Simulation summary

formula, symmetry, case, functional, remark, result, measured
NbOBrI, -, two-dimensional (2D) nanosheet, DFT-PBE, -, IP 5.5 eV, -
Y₂MnFeO₆, "P-6m2, #187", -, DFT-r2SCAN, not the ground state, N(E) within ~0.2 eV of EF 0.077 states/eV per atom; spin polarisation near the Fermi level -13.73 %; maximum spin magnetic moment on a single atom 3.728 μB, -
KSc2AgS4, P2/m, -, PET-MAD-S 1.6 (machine-learned potential), -, heat of formation -1.7 eV/atom, -
HfSiO₄, "F-43m, #216", -, LAK, -, frequency of the lowest Γ-point optical mode (negative values denote imaginary frequencies) 34.66 1/cm, -
LiTaO3, R-3c, -, RPBE, -, calculated smallest direct gap 3.432 eV, LiTaO3 (R3c): smallest direct gap 4.9 eV (298 K)
InAl₂Sb₂As, "Imm2, #44", -, DFT-PBEsol, -, GH 27.93 GPa; Young's modulus (Voigt–Reuss–Hill average) 71.53 GPa; directionally averaged hole effective mass (harmonic mean) 0.120 m_0, -
SiMoTa₂O₈, "P-4m2, #115", -, DFT-PBE, -, maximum spin magnetic moment on a single atom 1.840 μB, -
Ga2AsSb, Pmm2, -, DFT-PBEsol, -, heat of formation 0.0 eV/atom, -
SeS₂, "C2, #5", ordered P1 structure with 33% unlike-atom pairs, PBE+D3(BJ), -, heat of formation 0.0 eV/atom, -
CdP2, Pna21, -, HSE06@PBE, -, calculated smallest direct gap 2.386 eV, "CdP2 (P43212): band gap 2.02 eV (single crystal, 293 K)"
In3AlAs4, R3m, -0.8% biaxial strain in the (0001) plane, DFT-PBEsol, -, V/N 27 A^3/atom, -
Cr₂F₅, "C2/c, #15", -, revPBE, -, total magnetic moment per atom 1.0 Bohr magnetons per atom, -